First-principles data

Calculations on Mg4Ag3RbSb4 (I4mm, tetragonal) with MS-B86bl yield a DOS within ~0.4 eV of EF of 0.219 states/eV per atom. Calculations on RhVMo2 (P4/mmm, tetragonal) (on the lattice of Ta2VRh) with HSE12 yield a theoretical Eg of 0.00 eV. With HSE06+BSE, we obtain for strontium thiogallate (SrGa2S4) (I422, tetragonal) a 589 nm refractive index with excitonic contributions included of 2.469. With rev-vdW-DF2, we obtain for WZrS2Te2 (P3m1, trigonal) (remark: without LO-TO splitting) a highest optical phonon frequency at Γ of 363 cm-1. Calculations on B8 magnesium telluride with r2SCAN yield a frequency of the lowest Γ-point optical mode (negative values denote imaginary frequencies) of 92.73 cm-1, an average high-frequency dielectric constant of 7.589, a mean long-wavelength refractive index of 2.755 and a birefringence (ne − no) of 0.012. With HSE06, we obtain for Ga2Al2TeS3Se2 (P1) a volume per atom of 25.3 Å³/atom. Calculations on HfSe3 (P21/m) with rVV10 yield a frequency of the lowest Γ-point optical mode (negative values denote imaginary frequencies) of 43.03 cm-1. Calculations on B4N2PAs (P3m1, trigonal) (at 12 GPa) with PBEsol yield a frequency of the lowest Γ-point optical mode (negative values denote imaginary frequencies) of 129.4 cm-1. Calculations on calcium diantimonide (CaSb2) (P2_1/m, monoclinic) with LDA yield a DOS within ~0.2 eV of EF of 0.277 states/eV per atom. Calculations on Pt2Ge (I4/mmm, tetragonal) with HSE06 yield a DOS within ~0.2 eV of EF of 0.213 states/eV per atom and a Fermi velocity averaged over the Fermi surface of 12.65 10⁵ m/s. With r2SCAN, we obtain for α-titanium (+1% uniaxial strain along [0001]) a DOS within ~0.2 eV of EF of 0.943 states/eV per atom, a Fermi velocity averaged over the Fermi surface of 3.063 10⁵ m/s, a direction-averaged ωp of 3.836 eV, a free-carrier plasma energy in the ab plane of 3.748 eV, a free-carrier plasma energy in the c direction of 4.004 eV and a ⟨ρλ⟩ (orientational average) of 12.25 10⁻¹⁶ Ω m². Experiment gives unstrained Ti (P63/mmc) a plasma energy of 2.52 eV (Drude fit by eye to infrared optical constants). With HSE06, we obtain for La2O3 (Pnma) a theoretical Eg^dir of 4.102 eV. In experiments on La2O3 (C-form, Ia-3), the optical gap is 5.6 eV (film, onset of strong absorption, UV absorption edge). With SevenNet-0 (machine-learned potential), we obtain for Mg2Hg4S3Se3 (P2/m) a volume per atom of 22.7 Å³/atom. Calculations on WPtCd (P4/nmm) (+3% biaxial strain in the (001) plane) with PBEsol yield a volume per atom of 17.0 Å³/atom. Calculations on Ga3AlN2As2 (Cm) (on the lattice of Ga3AlN2P2) with PET-OMAD-S (machine-learned potential) (remark: without LO-TO splitting) yield a highest optical phonon frequency at Γ of 582 cm-1. With r2SCAN, we obtain for B4P2AsSb (Amm2, orthorhombic) (at 2.5 GPa) a lattice constant a of 3.352 angstrom, a b lattice parameter of 6.715 angstrom, a unit-cell parameter c of 9.549 angstrom, a theoretical density of 4.664 g/cm³, a ⟨dNN⟩ of 2.012 angstrom and a shortest As–neighbor distance in the first coordination shell of 2.065 angstrom. With r2SCAN, we obtain for Zn3HgS3Te (R3m, rhombohedral) (-1.6% uniaxial strain along [1-100]) (remark: doubtful: the cells may differ in a second way, such as a distortion that only some of them made, so their differences needn't come from the stated change) an energy difference ΔE with respect to the unstrained lattice of 0.141 meV/atom and an applied uniaxial stress (σ > 0 for tension) of -0.540 GPa. With r2SCAN, we obtain for zirconium titanate (ZrTiO4) (C2, monoclinic) (+1.5% biaxial strain in the (001) plane) (remark: doubtful: two programs disagree under PBEsol) an average κL at room temperature of 5.572 W m⁻¹ K⁻¹ and a mean phonon thermal conductivity κph at room temperature, excluding phonon-isotope scattering of 5.595 W m⁻¹ K⁻¹. Calculations on Zr2InMg (P4/mmm) (on the lattice of Zr2InAl) with PBEsol yield a bulk resistivity × MFP, basal plane of 9.239 10⁻¹⁶ Ω m². Calculations on SiGe (I212121) with GFN1-xTB (tight binding) yield a volume per atom of 23.1 Å³/atom. Calculations on IrLa (C2/m, monoclinic) with PBEsol yield a volume per atom of 29.3 Å³/atom. Calculations on Cu2AuPS4 (I-42m, tetragonal) with PBEsol yield a VRH shear modulus G of 15.11 GPa, an isotropic Young's modulus in the Voigt–Reuss–Hill (VRH) scheme of 42.97 GPa, an elastic modulus C11 of 119.1 GPa, an elastic modulus C12 of 84.08 GPa and an elastic modulus C13 of 77.49 GPa. With r2SCAN, we obtain for TiVC2 (R-3m) a theoretical Eg of 0.00 eV. With PET-OMAD-S+D3(BJ) (machine-learned potential), we obtain for BaSBr (Immm, orthorhombic) a frequency of the lowest Γ-point optical mode (negative values denote imaginary frequencies) of 46.93 cm-1, an average κL at room temperature of 2.183 W m⁻¹ K⁻¹ and a mean phonon thermal conductivity κph at room temperature, excluding phonon-isotope scattering of 2.190 W m⁻¹ K⁻¹. Calculations on GaCsAsH (P3m1, trigonal) with AFQMC yield an atomisation energy per atom of 2.732 eV per atom. With r2SCAN+D3(BJ), we obtain for C2F6O3 (P-1, triclinic) (at 3 GPa) a volume per atom of 10.3 Å³/atom. Measurements on C2F6O3 (P-1) at ambient pressure find a volume of 12.73 Å³/atom (diffraction). With PBEsol, we obtain for Ba4Se3Te (Pmmm, orthorhombic) a Debye temperature from elastic wave velocities of 202.4 K. Calculations on LaBa3O4 (C2/m, monoclinic) with HSE06 yield a bulk modulus K of 82 GPa. With PBEsol0, we obtain for ZnAgCuSiSTe3 (P1, triclinic) (+0.8% biaxial strain in the (001) plane) a theoretical Eg of 1.67 eV. With HSE06, we obtain for In4Al3P6Sb (Cm) (+1.5% shear strain between [001] and [010]) a frequency of the lowest Γ-point optical mode (negative values denote imaginary frequencies) of 56.75 cm-1. Calculations on Ag2CO3 (P21/m) (at 12 GPa) with PBEsol (remark: without LO-TO splitting) yield a highest optical phonon frequency at Γ of 1564 cm-1. With MACE-MPA-0 (machine-learned potential), we obtain for Hf3ON (R3m) a volume per atom of 14.0 Å³/atom.